DFT results

compound; space group; experiment; theory; remark; result
Cu4O3; I4_1/amd, tetragonal; volume 12.09 Å³/atom (diffraction); optB86b-vdW; -; volume per atom 12.1 A^3/atom
W18O49; P2/m, monoclinic; a = 18.318, b = 3.783, c = 14.028 Å (diffraction structure refinement, on the paper's own axes); DFT-PBE; -; "cell length a 14.178 Å; b lattice parameter 3.815 Å; c 17.868 Å; lattice parameter β 110.62 degrees"
o-Ni4B3; -; a = 11.954, b = 2.982, c = 6.568 Å (diffraction, on the paper's own axes); DFT (LDA); -; "cell length a 11.689 Å; b lattice parameter 2.958 Å; c 6.425 Å"
Pb2V2O5(SeO3)2; P-1, triclinic; -; r2SCAN+rVV10, corrected for spin-orbit coupling; -; calculated smallest valence-to-conduction band separation at the same k-point 2.63 eV
Li2O; Fm-3m; volume 8.26 Å³/atom (diffraction); MACE-MPA-0 (a learned potential that was trained on PBE), at its own relaxed structure and not DFT's; -; volume per atom 8.4 A^3/atom
LaCuOS; P4/nmm, tetragonal; a = 3.996, c = 8.517 Å (powder, X-ray diffraction); r2SCAN0; -; "cell length a 3.980 Å; c 8.549 Å"
Dy3Ga5O12; Ia-3d; -; revPBE; -; optical dielectric constant 4.18
calciotantite (CaTa4O11); -; volume 12.81 Å³/atom (diffraction); DFT-PBEsol; -; volume per atom 12.8 A^3/atom
CsCl-type NiGa; -; formation enthalpy -91 kJ/mol (B2); r2SCAN0; -; E_f -0.36 eV per atom
thenardite-type Cd2SiO4; -; -; revTPSS; -; volume per atom 12.6 A^3/atom
ceria (CeO2); Fm-3m; shear modulus 82.7 GPa (cubic fluorite, ceramic, ultrasonic shear sound speed and XRD density), Young's modulus 200 GPa (ceramic, 297 K), Poisson's ratio 0.3 (fluorite), C11 403 GPa (fluorite, single crystal, 298 K), C12 105 GPa (Brillouin scattering); BEEF-vdW; -; "orientation-averaged shear modulus G 63.0 GPa; Young's modulus of a randomly oriented polycrystal 167 GPa; isotropic transverse contraction ratio 0.326; elastic stiffness c11 309 GPa; elastic stiffness c12 86.2 GPa; elastic stiffness c13 86.2 GPa"
UAl3; Pm-3m; formation enthalpy -105.5 kJ/mol, or -0.2734 eV/atom (cubic, 298 K); B3LYP; -; E_f -0.57 eV per atom
hcp Y; -; C33 76.9 GPa (hcp, single crystal, 300 K), C44 24.3 GPa (295 K, measured values compiled by Hearmon), C66 24.7 GPa (hcp, 300 K); r2SCANh; -; "elastic stiffness c33 96.0 GPa; elastic stiffness c44 29.7 GPa; elastic stiffness c66 29.3 GPa"
LiCuVO4; Imma; ordered moment 0.31 μB (orthorhombically distorted inverse spinel, single crystal, for Cu, elastic neutron diffraction); r2SCAN+U; -; Cu spin moment 0.71 Bohr magnetons
monoclinic CsH2PO4; P2_1/m, monoclinic; -; revTPSS; -; K0 19 GPa
Eu3Fe5O12; Ia-3d, cubic; volume 12.20 Å³/atom (diffraction); r2SCAN0; -; volume per atom 12.1 A^3/atom
alpha-MnS; Fm-3m; formation enthalpy -214 kJ/mol (298 K, thermochemical tables); revPBE+D3; D3 may have made this false; E_f -0.92 eV per atom
Cs2CuNbSe4; Fddd; a = 5.804, b = 14.486, c = 25.418 Å (293 K, X-ray diffraction, on the paper's own axes); r2SCAN0; -; "cell length a 5.813 Å; b lattice parameter 14.730 Å; c 25.729 Å"
beta-K2SO4-type Tl2SeO4; -; -; rVV10; -; calculated band gap 2.90 eV
BaZnOS; Cmcm, orthorhombic; a = 3.962, b = 12.854, c = 6.117 Å (240 K, diffraction, on the paper's own axes); optB88-vdW; -; "cell length a 3.954 Å; b lattice parameter 12.956 Å; c 6.123 Å"
BeSO4; I-4, tetragonal; -; r2SCAN0; -; calculated band gap 10.45 eV
fcc Sr; -; longitudinal speed of sound 2780 m/s (α (Cu type, fcc)), transverse speed of sound 1.45 km/s, Debye temperature 147 K (low temperature); BLYP; -; "longitudinal wave velocity vl 2.72 km s⁻¹; transverse acoustic velocity 1.57 km s⁻¹; T_Debye 127 K"
2H-WSe2; -; highest zone-centre phonon 310 cm⁻¹ (resonant Raman scattering); MS2; without LO-TO splitting; highest-frequency Γ mode without LO–TO splitting 314 cm^-1
spinel Co3O4; -; a = 8.11 Å (spinel); DFT-r2SCAN; -; cell length a 8.051 Å
LiSrAl3N4; P-1, triclinic; -; DFT-PBEsol; -; E_f -1.25 eV per atom
B2 ScCu; Pm-3m, cubic; -; r2SCAN0; -; E_f -0.24 eV per atom
orthorhombic ZnSb; -; shear modulus 32.2 GPa (at 300 K, from ultrasonic elastic constants), Young's modulus 80.6 GPa (single crystal, 300 K, Hill average of ultrasonic elastic constants), Poisson's ratio 0.253 (single crystal, 300 K, Hill average of ultrasonic elastic constants); MS2; -; "orientation-averaged shear modulus G 31.8 GPa; Young's modulus of a randomly oriented polycrystal 80.6 GPa; isotropic transverse contraction ratio 0.267; elastic stiffness c11 102 GPa; elastic stiffness c12 34.7 GPa; elastic stiffness c13 35.6 GPa"
PbBrF; P4/nmm, tetragonal; -; r2SCAN0; -; "elastic stiffness c33 33.2 GPa; elastic stiffness c44 20.0 GPa; elastic stiffness c66 30.7 GPa"
rock-salt SrO; Fm-3m; C44 59 GPa (rock salt, single crystal); HSEsol; -; "elastic stiffness c33 195 GPa; elastic stiffness c44 57.8 GPa; elastic stiffness c66 57.8 GPa"
LaTi2Al20; Fd-3m, cubic; -; DFT-r2SCAN; -; cohesive energy E_coh 3.95 eV per atom
Cs2HgSn3S8; P2_12_12_1, orthorhombic; a = 7.667, b = 12.341, c = 17.901 Å (293 K, diffraction, on the paper's own axes); r2SCAN+rVV10; -; "cell length a 7.676 Å; b lattice parameter 12.216 Å; c 17.966 Å"
Ca5(PO4)3F; P6_3/m, hexagonal; volume 12.52 Å³/atom (diffraction); revPBE+D3; -; volume per atom 12.6 A^3/atom